Calculated properties

When Fe3SrBa2O9 (P-3m1) (+1.5% shear strain between [11-20] and [1-100]) is calculated with DFT-r2SCAN, the magnetization M is 0.80 μB per atom.

We ran DFT-PBEsol on Zn2Pu (Fd-3m) and found that its magnetization M is 1.80 μB per atom.

We ran DFT-r2SCAN on hexagonal barium difluoride (at 16 GPa) and found that its volume is 14.2 Å³ per atom. When BaF2 (Fm-3m) at ambient pressure is measured, the volume is 19.86 Å³/atom (diffraction).

We ran SevenNet-0+D3(BJ) (machine-learned potential) on Hg4MgS5 (P3m1) (P3m1 order with 20% unlike pairs) and found that its lowest zone-centre optic mode frequency (negative when imaginary) is 10.77 cm^-1.